* ferroelectric LN (space group R3c, No. 161), (112̄0) slab, 7.7 Å film: GGA-PBEsol calculated Eg 2.9 eV [experimental value: bulk LiNbO3 (R3c): optical gap 3.83 eV (optical absorption)]
* Li8SrCaB4O12 (space group P2/m): MACE-MPA-0+D3(BJ) (machine-learned potential) mean atomic volume 10 Å3/atom
* Bi₂Sb₂Se₃Te₃ (space group Cm, No. 8): PBE+D3(BJ) mean atomic volume 30 Å3/atom
* ordered Bi₂S₁.₅Te₁.₅ (space group P1, No. 1), neutral point defect V_Te (next to 6 Bi), 30-atom cell, from the pure elements: PBE+D3(BJ) E_form 1.6 eV
* ScInGa₂O₆ (space group P3̄m1, No. 164), (101̄0) slab, 8.6 Å film: SevenNet-l3i5 (machine-learned potential) specific surface energy 0.9 J/m²
* strontium titanium oxide (space group P4mm, No. 99), point defect Sc_Ti, 25% Sc: PBE0 (remark: doubtful) M_tot per cell 0.250 μ_B, max. atomic spin moment ms 0.028 μ_B
* Ga2AlAs3 (space group P3m1), (11-20) surface, 10.1 Å film: PBE+D3(BJ) ionization energy 5.0 eV
* NaTaO3 (space group R3c): GGA-PBEsol average high-frequency dielectric constant 5.279, n_avg (long-wavelength limit, mean over directions) 2.298, double refraction (ne − no) 0.017
* Au₂Ag (space group Immm, No. 71), neutral point defect V_Ag, 27-atom cell, Ag-rich: SevenNet-0 (machine-learned potential) E_form 0.5 eV
* ScCuS₂ (space group P3m1, No. 156), (112̄0) slab, 7.5 Å film: GGA-PBE calculated minimum direct band gap 1.450 eV [experimental value: bulk ScCuS2 (P3m1): smallest direct gap 2.3 eV (optical absorption)]
* L11 PtCu, (101̄0) slab, 4.7 Å film: GGA-PBE vacuum work function 5.3 eV
* ordered Sc₀.₆In₀.₄N (space group C2/m, No. 12): GGA-PBEsol (remark: without LO-TO splitting) ω_max(Γ) 587 cm⁻¹
* WC-type molybdenum mononitride, (112̄0) slab, 5.7 Å film: GGA-PBEsol density of states within about 0.2 eV of the Fermi energy 0.518 states/eV per atom
* lanthanum nickel borocarbide (space group I4/mmm, No. 139), (100) slab, 5.7 Å film: GGA-PBE density of states within about 0.2 eV of the Fermi energy 0.545 states/eV per atom
* Hf₃SnZr₄S₁₆ (space group C2/m, No. 12): DFT-LDA (remark: doubtful: the gap is so narrow that the bands may be inverted) harmonic mean of the directional hole effective masses 0.589 m₀
* calcium tungsten oxide (space group I4₁/a, No. 88), (001) slab, 11.5 Å film: HSE06@PBE ionization energy 8.8 eV
* ScHO₂ (space group Cmc2₁, No. 36), sheet, 1 layer: PET-OMat-S+D3(BJ) (machine-learned potential) cleavage energy 1.0 J/m²
* In₃Al₂P₃As₂ (space group Cm, No. 8): PET-OMAD-S (machine-learned potential) heat of formation -0.3 eV atom⁻¹
* ordered Zr₀.₂₅Ti₀.₇₅Si (space group Pm, No. 6), point defect Na_Zr, under -2.4% of biaxial strain in the (100) plane (on the ordered crystal's own axes), 1 in 4: r²SCAN+D3(BJ) density of states within about 0.4 eV of the Fermi energy 0.396 states/eV per atom
* indium monotelluride, sheet: HSEsol ionization energy 5.8 eV
* Ga2PAs (space group Pmn21), (100) surface, 3.9 Å film: HSE06@PBE calculated Eg 2.4 eV [experimental value: bulk Ga2PAs (alloy, F-43m): band gap 2.0 eV (300 K)]
* C49 titanium disilicide (space group Cmcm, No. 63): r²SCAN density of states within about 0.4 eV of the Fermi energy 0.264 states/eV per atom
* alarsite (aluminium arsenate): GGA-PBE mean atomic volume 15 Å3/atom [experimental value: volume 13.68 Å³/atom (diffraction)]
* aluminium phosphide (space group Imm2, No. 44), point defect Te_P, under +0.8% of biaxial strain in the (110) plane, 1 in 16: r²SCAN (remark: doubtful) M_tot per cell 0.002 μ_B, max. atomic spin moment ms 0.000 μ_B
* ordered Zr₀.₅Ti₀.₅Si (space group P2₁/m, No. 11), (010) slab, 7.4 Å film: BLYP density of states within about 0.2 eV of the Fermi energy 0.600 states/eV per atom
* Si₆Sn₅Ge (space group P31m, No. 157): SevenNet-l3i5 (machine-learned potential) compression modulus 49 GPa
* NbNO (space group I4₁md, No. 109), (110) slab, 5.6 Å film: GGA-PBE CBM depth below vacuum 4.5 eV
* magnesium phosphide (space group Pn3̄m, No. 224), (111) slab, 13.8 Å film: revPBE+D3 (remark: doubtful: it includes the strain energy of another functional's geometry) specific surface energy 0.6 J/m²
* YScN₂ (space group C2/m, No. 12): GGA-PBEsol (remark: without LO-TO splitting) ω_max(Γ) 613 cm⁻¹
* Hf₂VCN₂ (space group Imm2, No. 44), (010) slab, 6.6 Å film: GGA-PBEsol (remark: doubtful) max. atomic spin moment ms 0.980 μ_B
* magnesium tin nitride (space group R3m, No. 160), (112̄0) slab, 5.1 Å film: GGA-PBEsol calculated Eg 0.2 eV [experimental value: bulk MgSnN2 (alloy, Fm-3m): band gap 2.3 eV]
* GaAl₂As₃ (space group P3m1, No. 156): PBE0@PBE calculated minimum direct band gap 2.571 eV